Computed values

crystal & symmetry & method & mean atomic volume [Å3/atom] & measured \\
\hline
CaIrAs & Pmc2₁ & DFT (r2SCAN) & 20.9 & - \\
AgCuSe & Cmcm & DFT (r2SCAN) & 20.9 & AgCuSe (Pmmn): volume = 17.57 Å³/atom (diffraction) \\
LiMgF₃ & C2/m & PBE0 & 10.9 & - \\
PSBr₇ & C2/m & r²SCAN+D4 & 38.7 & - \\